Compound  Symmetry  System  Theory  Remark  Result  lab value
LaLuSi2O7  C2  on the lattice of YLuSi2O7  DFT (r2SCAN)  -  static permittivity 10.8  -
MoSeTe  R3m, no. 160  -1.5% biaxial strain in the (0001) plane  rev-vdW-DF2  -  energy relative to the unstrained cell 6.145 meV/atom; mean in-plane stress, positive in tension -2.778 GPa  -
Fe2CoSi  C2/m  -  DFT (LDA)  -  density of states within about 0.4 eV of the Fermi level 1.157 states/eV per atom; spin polarisation near the Fermi level -41.17 %; largest spin moment on one atom 2.040 μB  -
AlCuI4  I-4, no. 82  -  DFT (LDA)  -  hole mass (harmonic mean over directions) 0.706 m_e  -
LiBaSH  P4/nmm  -  hybrid DFT (HSE06)  doubtful: it includes the strain energy of another functional's geometry  energy of formation -1.27 eV/atom  -
AlY3N  Pm-3m, no. 221  on the lattice of Sc3AlN  LAK  -  density of states within about 0.2 eV of the Fermi level 0.298 states/eV per atom  -
AgCuFr2O4  Amm2, no. 38  -  DFT (r2SCAN)  -  static permittivity 7.3  -
TaRuCoZn  F-43m  -  HISS  doubtful  calculated band gap 0.55 eV  -
Ba2O5I  C2, no. 5  on the lattice of Sr2O5I  DFT-PBEsol  -  lowest optical phonon at the zone centre (negative if imaginary) 66.49 cm⁻¹  -
SrN6  Fddd, no. 70  -  MN12-SX  -  calculated band gap 4.97 eV  -
GaAlB2N4  Cm  -2.4% biaxial strain in the (100) plane  PBEsol on HSE06 bands + SOC  -  electron mobility at 300 K (mean over directions) 68.31 cm²/(V s); electron mobility at 300 K (in the strained plane, on average) 84.14 cm²/(V s); electron mobility at 300 K (normal to the strained plane) 36.64 cm²/(V s); hole mobility at 300 K (mean over directions) 71.81 cm²/(V s); hole mobility at 300 K (in the strained plane, on average) 96.35 cm²/(V s); hole mobility at 300 K (normal to the strained plane) 22.73 cm²/(V s)  -
Ga2Se2Te  I41md, no. 109  -4.5% biaxial strain in the (110) plane  DFT-PBEsol  -  volume 26.7 Å³/atom  unstrained Ga2Se2Te (I41md): volume 28.26 Å³/atom (diffraction)
Rh3Zr2Si  R-3m, no. 166  -  DFT-PBEsol  -  density of states within about 0.2 eV of the Fermi level 0.648 states/eV per atom; shear modulus (Hill average) 89.46 GPa; Young's modulus (Hill average) 235.1 GPa; elastic constant C11 373.6 GPa; elastic constant C12 121.3 GPa; elastic constant C13 136.8 GPa  -
CdSc2ZrO  P4/mmm  -  hybrid DFT (HSE06)  -  elastic constant C33 229.2 GPa; elastic constant C44 70.36 GPa; Poisson's ratio (Hill average) 0.240; longitudinal speed of sound in a polycrystal 6.023 km/s; transverse speed of sound in a polycrystal 3.522 km/s; elastic Debye temperature 448.1 K  -
Ga3Ag2Ca  P6/mmm, no. 191  -  PET-MAD-S 1.6 (machine-learned potential)  -  energy of formation -0.28 eV/atom  -
V3TaO10  P1, no. 1  -  PET-OMat-S+D3(BJ) (machine-learned potential)  -  shear modulus (Hill average) 67.92 GPa; Young's modulus (Hill average) 170.6 GPa; highest zone-centre vibration of the computed cell 924.6 cm⁻¹; energy of mixing from Ta2O5 and V2O5 in the C2/c structure 7.065 meV/atom; Poisson's ratio (Hill average) 0.256; longitudinal speed of sound in a polycrystal 6.203 km/s  -
VTaP2  Imm2  -  DFT (r2SCAN)  -  density of states within about 0.2 eV of the Fermi level 0.215 states/eV per atom; mean Fermi velocity 2.667 10⁵ m/s  -
ZnPtSc  I4mm, no. 107  -  PET-OMat-S (machine-learned potential)  -  shear modulus (Hill average) 43.76 GPa; Young's modulus (Hill average) 116.6 GPa; elastic constant C11 145.8 GPa; elastic constant C12 110.4 GPa; elastic constant C13 82.44 GPa; elastic constant C33 199.7 GPa  -
ordered PbS0.8Te0.2  R-3m, no. 166  +1% biaxial strain in the (11-20) plane  hybrid DFT (HSE06)  without LO-TO splitting  top optical phonon 228 cm-1  -
ordered Fr3SeI0.5Br0.5  P-6m2, no. 187  -1% biaxial strain in the (0001) plane  DFT-PBEsol  -  volume 55.5 Å³/atom  -
In3BN2P2  P-4m2, no. 115  -  DFT (LDA)  doubtful: it includes the strain energy of another functional's geometry  energy of formation -0.04 eV/atom  -
Ti2Ge  I4/mcm, no. 140  -  hybrid DFT (HSE06)  doubtful: it includes the strain energy of another functional's geometry  energy relative to the P-62m structure 60.29 meV/atom  -
SnCdAg2SeSTe2  Cm, no. 8  -  DFT (r2SCAN)  without LO-TO splitting  top optical phonon 294 cm-1  -
ordered Al0.5In0.5P0.75Sb0.25  Pmm2, no. 25  -  DFT (r2SCAN)  doubtful  hole mass (harmonic mean over directions) 0.358 m_e  -
Nb2CaO6  C2/m, no. 12  -  DFT-PBEsol  -  density 4.354 g/cm³; mean distance to the nearest neighbour 1.914 Å; lattice constant b 3.805 Å; lattice constant c 7.209 Å; β of the conventional cell 116.1 °; mean distance from the Nb site to its 5 nearest neighbours 1.968 Å  Nb2CaO6 (Pbcn): density 4.76 g/cm³ (from XRD lattice parameters)
Mn2LuSb2  P-3m1, no. 164  -  hybrid DFT (HSE06)  -  energy of formation -0.53 eV/atom  -
In2Ni3Se2  R-3m, no. 166  at 16 GPa  DFT (r2SCAN)  -  volume 15.0 Å³/atom  -
Ba2OsBiO6  R-3  -0.75% uniaxial strain along [1-100]  SOGGA  not the ground state  net moment 0.30 μB/atom  -
RbCdSbCl6  P312  -  DFT (r2SCAN)  doubtful  mean electron mass 1.24 m_e  -
Lu6SeS12  R-3, no. 148  -  r2SCAN+SOC  doubtful: it includes the strain energy of another functional's geometry  energy of formation -1.70 eV/atom  -
NaRbO  R-3m, no. 166  -  DFT-PBEsol  doubtful: it relaxed to a cell whose proportions differ from the given one's by over 8%  energy of formation -1.08 eV/atom  -
BaSeCl  Immm  -  DFT (r2SCAN)  -  mean electron mass 0.40 m_e  -